First-principles data

* Cu$_2$NiSiO$_5$ (space group C2/m, #12): r²SCAN volume 11 Å³ per atom
* NdSb$_3$Te$_6$ (space group R3m, #160): r2SCAN+rVV10 volume 34 Å³ per atom
* CrFeP (space group Pnma, #62): r²SCAN volume 11 Å³ per atom; vs experimental value: volume = 11.55 Å³/atom (diffraction)
* BaMnSe$_3$ (space group C2/c, #15): r2SCAN+rVV10 volume 25 Å³ per atom